DFT results

1. NbRh2 [Cmmm]: DFT-r2SCAN stiffness matrix element C11 362 GPa, stiffness matrix element C12 193 GPa, stiffness matrix element C13 210 GPa, stiffness matrix element C22 380 GPa, stiffness matrix element C23 180 GPa, stiffness matrix element C33 403 GPa
2. Nb4Si3Ta [I4/mcm]: DFT-r2SCAN incompressibility 205 GPa
3. B2CoO6Si [R-3]: r²SCAN+U T_C 1.6 K, T_MFA 2.6 K, Weiss temperature θ_W 2.6 K, bandwidth of the spin-wave dispersion 0.73 meV, spin-wave stiffness 0.79 meV Å², micromagnetic exchange constant 0.01 pJ/m
4. AlHfZnZr [I-4m2]: DFT-r2SCAN electric field gradient V_zz at Hf 10.2 ×10²¹ V/m², (V_xx − V_yy)/V_zz at the Hf site 0.00, modulus of the hafnium nuclear quadrupole coupling e²Qq/h 832 MHz, maximum hafnium nuclear quadrupole resonance (NQR) frequency 178 MHz, electric field gradient V_zz at Zr 3.80 ×10²¹ V/m², (V_xx − V_yy)/V_zz at the Zr site 0.00
5. C7H8N2OS2 [P-1]: r²SCAN+rVV10 mean C Bader volume 10.3 Å3, mean H Bader volume 5.9 Å3, mean O Bader volume 12.7 Å3, mean N Bader volume 13.2 Å3, mean S Bader volume 26.9 Å3
6. CGe2Mn2Y2 [C2/m]: DFT-r2SCAN number of electrons in occupied 4d states per Y atom 2.1, number of electrons in occupied 3d states per Mn atom 5.7, Mn 3d-band center vs. E_F (occupied states) -2.93 eV, number of electrons in occupied 4s states per Ge atom 1.4, Ge 4s-band center vs. E_F (occupied states) -9.22 eV, number of electrons in occupied 4p states per Ge atom 3.2
7. CmS2Br2 [C2/m]: r²SCAN+rVV10 nearest-neighbour spacing d(S–S) 1.99 Å, shortest Cm–Br bond length 2.83 Å
8. Cs2UOBr5 [I4mm]: r²SCAN+U E above hull 27 meV per atom, theoretical density 4.51 g/cm^3
9. Br8GeRb6 [R-3]: DFT-HSE06 theoretical direct band gap 4.61 eV, theoretical band gap including spin-orbit coupling 4.47 eV
10. Pd4SnSb3 [Imm2]: DFT-r2SCAN stiffness matrix element C11 153 GPa, stiffness matrix element C12 86.6 GPa, stiffness matrix element C13 110 GPa, stiffness matrix element C22 176 GPa, stiffness matrix element C23 86.8 GPa, stiffness matrix element C33 153 GPa
11. LaNdCu2O4 [P-3m1]: DFT-r2SCAN volume 17.7 A^3/atom
12. K4TiO4 [P-1]: DFT-r2SCAN electron band mass 0.63 m_e
13. BaCuV2O7 [Pnma]: DFT-r2SCAN volume 14.1 A^3/atom; vs expt.: volume = 14.17 Å³/atom (diffraction)
14. Au2Y [I4/mmm]: DFT-r2SCAN average Bader charge of Y 1.81 e, average Bader charge of Au -0.91 e
15. RaBeH4 [Ama2]: DFT-r2SCAN a-axis hole effective mass 1.1 m_e, effective hole mass parallel to b 2.4 m_e, hole mass parallel to the c-axis 4.6 m_e
16. BaAgB3S6 [Cc]: DFT-r2SCAN number of electrons in occupied 4d states per Ag atom 9.9, Ag 4d-band center vs. VBM (occupied states) -2.46 eV, number of electrons in occupied 5p states per Ba atom 6.0, Ba 5p-band center vs. VBM (occupied states) -12.40 eV, number of electrons in occupied 2p states per B atom 2.3, number of electrons in occupied 3p states per S atom 4.5